Compound	Symmetry	System	Theory	Result	experiment
cubic CsPbCl3	Pm-3m	+1% biaxial strain in the (001) plane	PBEsol	energy relative to the unstrained structure 1.191 meV atom⁻¹; average in-plane stress (σ$_{xx}$ + σ$_{yy}$)/2 (tensile > 0) 0.611 GPa	-
Hf$_2$S$_3$	C2/m, monoclinic	-	r2SCAN	lattice parameter a 6.211 angstrom; lattice parameter b 10.74 angstrom; lattice constant c 6.278 angstrom; density ρ 7.610 g cm⁻³; ⟨d$_{NN}$⟩ 2.513 angstrom; β angle of the conventional unit cell 109.2 deg	-
PdAuIn3	P2/m	-	PBEsol	V/N 20.7 Å³ per atom	-
Sn$_3$Ge$_7$Si$_2$	Cm, monoclinic	-2% biaxial strain in the (010) plane	PET-OMat-S (machine-learned potential)	V/N 25.5 Å³ per atom	-
PbSr$_3$H$_2$	Cmcm, orthorhombic	on the lattice of Ca3PbH2	PBEsol	K$_0$ 58 GPa	-
Zn$_4$SiGeO$_8$	C2/m, monoclinic	-	r2SCAN	median energy of optical transitions 10.94 eV	-
Bi$_2$Ca$_5$O$_2$	P4/mmm, tetragonal	-	G0W0+BSE	median energy of optical transitions 4.431 eV	-
Sr5Co2TaO10	P1	-	r2SCAN	maximum site-projected spin moment 2.480 μ_B	-
Mg2ZrSnN4	P2/m	-	PBEsol	hole eff. mass (directional harmonic avg.) 0.730 m₀	-
langasite-type SnGa$_5$La$_3$O$_{14}$	-	-1% biaxial strain in the (0001) plane	HSE06	calculated electronic band gap 5.25 eV	unstrained SnGa5La3O14 (P321): band gap = 4.6 eV (UV-vis absorption edge)
RuPdSb	F-43m	-	LDA	D(E) averaged from about 0.2 eV below to about 0.2 eV above E$_F$ 0.577 states/eV per atom; average v$_F$ 5.230 10⁵ m/s	-
PbBa$_4$SeI$_2$	P2/m, monoclinic	-	HSE06	calculated minimum direct energy gap 0.240 eV	-